[PBE] IrRhCu6 (P-6m2), neutral Cu vacancy (site 2 of 2), 24-atom cell: mean density of states in a window of roughly ±0.4 eV centred on E_F = 0.836 states/eV per atom
[HSE06] CaMg2Sb2 (P-3m1), (10-11) slab, 10.6 Å film: calculated smallest valence-to-conduction band gap at the same k-point = 1.745 eV
[PET-OMAD-S (machine-learned potential)] CdSnTe2 (R-3m): volume = 29 Å³/atom
[r2SCAN] Na2PtH6 (Fm-3m), (110) slab, 7.7 Å film: film thickness (nucleus to nucleus) = 7.401 Å, smallest interatomic separation = 1.627 Å
[vdW-DF-C09] AuBiAsCl (R3m), sheet, 2 layers: mean density of states in a window of roughly ±0.2 eV centred on E_F = 0.649 states/eV per atom
[HSE06@PBE] Mg2PBr (R3m), (11-20) slab, 16.9 Å film: ionization potential (IP) = 5.6 eV
[LDA] CeLaTeI2 (R3m), sheet, 1 layer: calculated VBM–CBM gap = 0.0 eV
[LDA] ZnGeN2 (R3m), (11-20) surface, 8.1 Å film: electron affinity (EA) = 5.4 eV
[LDA] AuCuAl2 (P21/m), (100) surface, 18.6 Å film (remark: doubtful: it includes the strain energy of another functional's geometry): surface energy σ = 1.4 J m-2
[PBEsol] FePt (R-3m): volume = 13 Å³/atom; vs expt.: FePt (P4/mmm): volume 13.70 Å³/atom (diffraction)
[WC] L12 Fe3Ge: mean density of states in a window of roughly ±0.2 eV centred on E_F = 0.753 states/eV per atom, mean carrier speed at the Fermi energy = 2.478 10⁵ m/s, spin polarisation near the Fermi level = -59.06 %, highest spin magnetic moment among all atomic sites = 2.170 Bohr magnetons; vs expt.: ordered moment 2.2 μB (for Fe, by magnetisation measurements)
[PBEsol] AgCuAl2 (P-6m2), (11-20) slab, 4.3 Å film (remark: doubtful): mean density of states in a window of roughly ±0.2 eV centred on E_F = 0.493 states/eV per atom
[r²SCAN+rVV10] Tl3NbSe4 (I-43m): calculated VBM–CBM gap = 2.1 eV
[MACE-MPA-0 (machine-learned potential)] Ga3As2Sb (I-4m2), (100) surface, 6.2 Å film: surface energy σ = 0.5 J m-2
[MACE-MPA-0+D3(BJ) (machine-learned potential)] cubic GaAs, (110) slab, 18.3 Å film: surface energy σ = 0.8 J m-2; vs expt.: surface energy 0.76 J/m² (single crystal, (110) face, double cantilever beam)
[r²SCAN+rVV10] orthorhombic RuB2, (100) slab, 5.7 Å film: mean density of states in a window of roughly ±0.2 eV centred on E_F = 0.335 states/eV per atom